First-principles data

Al3BiTe2 in I4/mmm; MACE-MPA-0 (machine-learned potential); elastic stiffness c44 20.84 GPa; Hill-averaged Poisson ratio 0.250; longitudinal acoustic velocity (polycrystalline average) 3.661 km/s; transverse acoustic velocity v_T in polycrystalline form 2.113 km/s; Debye temperature Θ_D from the average sound velocity 237.2 K
Ga2InTeSe2 in P3m1; revPBE0; calculated lowest direct bandgap 1.508 eV
AsAlNSb in P3m1; PET-OMat-S (machine-learned potential); frequency of the lowest Γ-point optical mode (negative values denote imaginary frequencies) -186.9 1/cm
ZrSn2HfSe8 in P3m1; r²SCAN0; calculated band gap 1.97 eV
Co3Cu2AgSb6 in R-3, on the lattice of Co3AgPd2Sb6; OFR2; density of states N(E) averaged over approximately E_F ± 0.4 eV 0.638 states/eV per atom
WZnSe4 in Cc; AK13; CBM effective mass 0.73 m₀
stannite HgCu2SiTe4 in I-42m, at 4 GPa; HSE06 hybrid DFT; calculated lowest direct bandgap 1.037 eV
AlZn3La in I4mm, at 8 GPa; SevenNet-0 (machine-learned potential); V/N 18.2 Å3/atom
full-Heusler FeCo2Si; HSE06 hybrid DFT; calculated band gap 0.00 eV
Mo2NbTa in Pmmm, -1% equibiaxial strain in (010); r2SCAN meta-GGA; frequency of the lowest Γ-point optical mode (negative values denote imaginary frequencies) 161.0 1/cm
Hg2Ba in Imma; BEEF-vdW (remark: doubtful); density of states N(E) averaged over approximately E_F ± 0.4 eV 0.760 states/eV per atom
SbInO3 in Pnma; HSE06 hybrid DFT; calculated lowest direct bandgap 3.038 eV
Sn3Ti2S5Se5 in Cm, +4.5% biaxial strain parallel to (001), zero out-of-plane strain; r²SCAN+D3(BJ); calculated lowest direct bandgap 0.628 eV
CoFe4Mn3 in P2/m, at 10 GPa; PBEsol+DMFT; long-time d-shell moment in the paramagnet (maximum over sites) 1.497 μB; largest unscreened (instantaneous) d-shell local moment 2.381 μB
C2H5Cl in P21/c, at 2 GPa; rVV10; V/N 8.8 Å3/atom; vs lab value: C2H5Cl (P21/c) at ambient pressure: volume = 10.85 Å³/atom (100 K, diffraction)
C5OsSe5 in C2/c, using the C5FeSe5 cell parameters; r²SCAN0; calculated band gap 2.45 eV
SnMo5 in Cmmm; PET-MAD-S 1.6 (machine-learned potential); V/N 16.4 Å3/atom
gamma-tellurium dioxide in P212121, -1% axial strain in the [001] direction; SG4; hole effective mass m_h* harmonically averaged over directions 2.960 m₀; median optical transition energy 5.953 eV; strain energy per atom 0.292 meV atom⁻¹; stress along the uniaxial loading direction (positive for tension) -0.407 GPa
BiAgSb2Te4 in Fmmm; DFT (PBEsol); calculated band gap 0.00 eV
Pt5CuAl4 in P4/mmm, on the lattice of Ni5CuAl4; DFT-LDA; density of states N(E) averaged over approximately E_F ± 0.2 eV 0.336 states/eV per atom
CaBAsO5 in P3121; DFT (PBEsol); V/N 11.5 Å3/atom
Ga2S2Te in I41md, +0.5% axial strain in the [100] direction; DFT (PBEsol); calculated lowest direct bandgap 2.111 eV
PdPt2Co8Mn in Amm2; r2SCAN meta-GGA; density of states N(E) averaged over approximately E_F ± 0.4 eV 0.774 states/eV per atom; spin polarisation of the electronic states near the Fermi level -65.25 %; largest on-site spin moment 3.803 μB
OsLaRa2O6 in Fm-3m; r2SCAN meta-GGA; lowest photon energy hν with α ≥ 10 μm⁻¹ 3.261 eV; reflectivity R(λ = 589 nm) 16.98 %; RI at 589 nm 2.402; optical extinction coefficient at a wavelength of 589 nm 0.001; RI at 193 nm 2.810; optical extinction coefficient at a wavelength of 193 nm 0.952